PBE+D3(BJ) gives orthorhombic tridymite (SiO2) in C2221 (+1% biaxial strain in the (001) plane) an energy relative to the unstrained structure of 0.691 meV per atom and a mean in-plane stress (negative in compression) of 0.807 GPa.
SCAN predicts that Hf3TiO8 in Amm2, #38 (remark: doubtful) has a directional harmonic mean hole mass ⟨1/mh*⟩⁻¹ of 1.609 mₑ.
DFT (PBE) gives Zr3Si3N8 in C2, #5 a me* of 0.72 mₑ.
PBE+D3(BJ) gives CdI2-type SnSe2 (ε = -2.25% along [0001], all other strain components zero) a lowest zone-centre optic mode frequency (negative when imaginary) of 128.9 1/cm.
DFT (PBEsol) gives MgZn5O6 in P3m1, #156 (-1.5% uniaxial deformation along [1-100]) a cell volume per atom of 11.8 Å³/atom.
DFT (r2SCAN) gives SnO2 in P4_2/nmc, #137 a cell volume per atom of 11.4 Å³/atom. Measurements on SnO2 (P42/mnm) find a volume of 11.91 Å³/atom (diffraction).
PET-OMAD-S (machine-learned potential) predicts that Sn2Ge5Te7 in C2/m (remark: without LO-TO splitting) has a top zone-centre optical mode of 145 1/cm.
DFT (PBEsol) predicts that a two-dimensional structure of BiSbS3 (+2.4% equibiaxial in-plane strain) has an electron affinity (EA) of 5.26 eV.
DFT (PBEsol) predicts that Nb6CN2 in P-31m, #162 (ordered P-31m structure with 33% unlike-atom pairs) has an E_f of -0.94 eV per atom.
PET-OMat-S (machine-learned potential) gives O3-NaRhO2 in R-3m, #166 (+0.75% biaxial strain parallel to (0001)) an energy relative to the unstrained structure of 1.086 meV per atom and a mean in-plane stress (negative in compression) of 2.063 GPa.
DFT (PBE) gives BaFe3Pb6 in Cmcm a cell volume per atom of 26.6 Å³/atom.
DFT (PBEsol) predicts that Zn2Ge in Fd-3m, #227 has an a of 7.295 Å, a ρ of 6.960 g/cm^3 and an avg. NN distance rNN of 2.727 Å.
DFT (LDA) gives a two-dimensional structure of PbTiBr6 (uniaxial ε = +1.6% along the shortest lattice translation) a directional harmonic mean hole mass ⟨1/mh*⟩⁻¹ of 0.918 mₑ, an energy relative to the unstrained structure of 0.161 meV per atom and a 2D uniaxial stress σ (positive in tension) of 0.083 N/m.
DFT (PBE) gives Li in Fm-3m (+2% biaxial strain in the (111) plane) a density of states within about 0.2 eV of the Fermi energy of 0.483 states/eV per atom, an average Fermi velocity of 8.383 10⁵ m/s, an energy relative to the unstrained structure of 1.952 meV per atom and a mean in-plane stress (negative in compression) of 0.646 GPa.
DFT (PBEsol) predicts that Ga2AlSbAs2 in Cm (-1% biaxial strain in the (001) plane) has a me* of 0.05 mₑ.
LDA (VWN) predicts that a two-dimensional structure of HfZrSn2Se8 (-1.5% equibiaxial in-plane strain) has a computed Eg of 0.00 eV.
r2SCAN+rVV10 predicts that GeTa4C4Sn in P3m1, #156 (remark: doubtful: it includes the strain energy of another functional's geometry) has an E_f of 0.09 eV per atom.
DFT (PBE) predicts that MgLaScO4 in I4mm (at 2 GPa) has a cell volume per atom of 12.5 Å³/atom.
SCAN predicts that KAg2PS4 in I-42m, #121 (in the KAg2SbS4 lattice) has a computed Eg of 1.53 eV. As measured, unstrained KAg2PS4 (I-42m) has an optical gap of 2.92 eV (at an unstated temperature, from a Tauc plot).
r2SCAN+rVV10 predicts that Fe3N4 in Fd-3m (on the lattice of Fe3O4) has a density of states within about 0.4 eV of the Fermi energy of 0.585 states/eV per atom, a degree of spin polarisation around EF of -14.26 % and a maximum site-projected spin moment of 3.454 Bohr magnetons.
GW (G0W0 from PBE) predicts that cubic BaTiO3 has a computed Eg of 3.12 eV. In experiments on it, the band gap is 3.41 eV (thermal gap from high-temperature equilibrium conductivity (above 600 C), conductivity minimum vs PO2).
DFT (r2SCAN) predicts that Sr2HfFeO6 in Fm-3m, #225 (-1.6% biaxial strain parallel to (001)) (remark: doubtful) has a magnetization M of 0.20 μB per atom.
DFT (r2SCAN) predicts that CoCu3 in R-3m has a density of states within about 0.2 eV of the Fermi energy of 0.469 states/eV per atom, an average Fermi velocity of 5.745 10⁵ m/s, a degree of spin polarisation around EF of -38.41 % and a maximum site-projected spin moment of 1.929 Bohr magnetons.
AM05 predicts that TiMoN2 in P-3m1, #164 (under biaxial strain of +1.5% in the (0001) plane, other dimensions fixed) (remark: doubtful) has a density of states within about 0.2 eV of the Fermi energy of 0.318 states/eV per atom.
HSE06@PBE predicts that a two-dimensional structure of KBiCl4 has an electron affinity (EA) of 4.40 eV.
HSE06@PBE predicts that calcite-type SrCO3 in R-3c, #167 has a computed Eg of 6.58 eV.
MS2 predicts that anatase HfO2 has a computed direct gap Eg,dir of 4.799 eV. In the lab, HfO2 (monoclinic, P21/c) shows a smallest direct gap of 5.61 eV (powder, 300 K, diffuse reflectance).
rigid-ion Morse (force field) predicts that Ba2CaTi3O9 in P-3m1, #164 has a cell volume per atom of 12.4 Å³/atom.
PET-OMat-S (machine-learned potential) predicts that Al3PAs2 in I-4m2, #119 has an E_f of -0.52 eV per atom.
DFT (PBE) gives HfSnO4 in R-3m, #166 an E_f of -2.36 eV per atom.
Stillinger-Weber (force field) gives a sheet of MoTe2 (+0.5% biaxial strain in its plane) an energy relative to the unstrained structure of 0.603 meV per atom and an average in-plane stress σ2D (+ tensile, − compressive) of 0.519 N/m.
DFT (PBE) predicts that Hg3SeTe2 in P-3m1, #164 (pressurized to 1 GPa) (remark: doubtful) has a density of states within about 0.2 eV of the Fermi energy of 0.527 states/eV per atom.